According to r²SCAN+D3(BJ), neutral interstitial oxygen (O_i) in Sn3GeO8 (space group Cm) (36-atom cell, from the pure elements) has a defect formation energy of 1.53 eV.
At the r2SCAN level, SrCaN4 (space group C2) shows a lattice constant a of 6.456 Å, a lattice constant b of 4.045 Å, a lattice constant c of 6.649 Å and a β of the conventional cell of 104.0 °.
According to HSE06, a film, in (110) orientation, of SrSc4Zn5 (about 7 Å thick (on the ordered crystal's own axes), with Ba for the outermost Sr) has a calculated band gap of 0.00 eV.
At the PBEsol level, the (110) surface of Na3BrI2 (space group I4/mmm) (12.6 Å film) shows a calculated band gap of 3.80 eV.
At the HSE06 level, a sheet of TaWS3Se (remark: doubtful) shows a work function of 5.71 eV.
At the HISS level, the (010) surface of K2Cd3SnP4 (space group Cm) (8.6 Å film) shows an ionization potential of 4.74 eV.
According to LDA, a neutral vacant platinum site (Va_Pt) in Pt2CuZn (space group P4/mmm) (32-atom cell, from the pure elements) has a defect formation energy of 1.74 eV.
At the HSE06 level, Be2Hf (space group P6/mmm) shows a density of states within about 0.4 eV of the Fermi level of 0.412 states/eV per atom.
According to HSE06, a film, in (110) orientation, of Ir5CoAl4 (about 8 Å thick, with Cu for the outermost Co) (remark: doubtful: the cells may be in different spin or electronic states, so their differences needn't come from the stated change) has a spin polarisation near the Fermi level of 23.11 %.
At the PBEsol level, chlorine substituting for tellurium (Cl_Te) in ScTeS (space group Cmcm) (1 in 12) shows a density of states within about 0.4 eV of the Fermi level of 0.345 states/eV per atom.
At the HSE06 level, a neutral C interstitial in ScZnGaAl (space group Pmmm) (32-atom cell, from the pure elements) (remark: doubtful: it includes the strain energy of another functional's geometry) shows a defect formation energy of 1.00 eV.
According to LDA, neutral carbon at an interstitial site (C_i) in VNi2Si3 (space group P-4m2) (24-atom cell, from the pure elements) (remark: doubtful: it includes the strain energy of another functional's geometry) has a defect formation energy of 1.40 eV.
At the optB88-vdW level, Rh2Zn4GeSi (space group P-6m2) (remark: doubtful: it includes the strain energy of another functional's geometry) shows an energy of formation of -0.25 eV per atom.
At the LDA level, gold substituting for magnesium (Au_Mg) in SrMg2H6 (space group P4/mmm) (1 in 8) (remark: doubtful: the moment doesn't fit the electron count, so bands are partly filled on this k-mesh) shows a calculated widest gap near the Fermi level of 0.332 eV and a calculated gap between filled and empty levels of 0.000 eV.
At the HSE06 level, LaPdSiGe (space group Amm2) shows a volume of 20.2 Å³ per atom.
According to r²SCAN+rVV10, Au substituting for Pd (next to 4 Hf and 8 Pd) in ScHfPd6 (space group P4/mmm) (1 in 24) (remark: doubtful: the average over energy may be far from the value at the Fermi level itself, and can even change the other way) has a density of states within about 0.4 eV of the Fermi level of 0.194 states/eV per atom.
At the r²SCAN+SOC level, CaPt3PdB (space group P6/mmm) shows an energy of formation of -0.69 eV per atom.
Measurements on NiFe (alloy, Fm-3m) find an ordered moment of 2.6 μB (for Fe, neutron diffuse scattering). According to PBEsol, L10 NiFe (space group P4/mmm) has a density of states within about 0.4 eV of the Fermi level of 0.833 states/eV per atom, a spin polarisation near the Fermi level of -20.68 % and a largest spin moment on one atom of 2.564 μB.
At the r2SCAN level, phosphorus substituting for germanium (P_Ge) (site 4 of 6) in Ge3C4 (space group Cm) (1 in 18) shows a density of states within about 0.4 eV of the Fermi level of 0.144 states/eV per atom.
According to GW (G₀W₀@r²SCAN), BaMgSi (space group Pnma) has a calculated band gap of 0.43 eV.
According to vdW-DF2, the (11-20) surface plane of CoNiCuAl2 (space group P3m1) (7.8 Å film) has a work function of 4.47 eV.
According to PBEsol, Pd2TlSe3 (space group P-3m1) (remark: doubtful: it relaxed to a cell whose proportions differ from the given one's by over 8%) has a calculated gap between filled and empty levels of 0.000 eV.
According to PBEsol, the (100) surface of Rh2Si (space group Pnma) (5.4 Å film) has a work function of 4.51 eV.
According to PBEsol, VCu2 (space group I4/mmm) has a lowest optical phonon at the zone centre (negative if imaginary) of 160.0 cm⁻¹.